Computed values

1. c-boron phosphide, -2.4% [001] uniaxial strain: DFT-PBEsol calculated electronic band gap 0.7 eV [lab value: unstrained BP (F-43m): band gap = 2.0 eV (300 K)]
2. L12 Ni3Ge, -0.8% [111] uniaxial strain: DFT (LDA) cell volume per atom 11 Å³/atom